| compound | symmetry | system | method | E$_{vac}$ − E$_{CBM}$ [eV] | experiment |
|---|---|---|---|---|---|
| molybdenum ditelluride | P$\bar{6}$m2 | isolated sheet, 2-layer stack | HSE06 | 3.7 | MoTe2 (P63/mmc): electron affinity 4.14 eV (film, 5.6 nm, UPS valence edge combined with the Tauc gap) |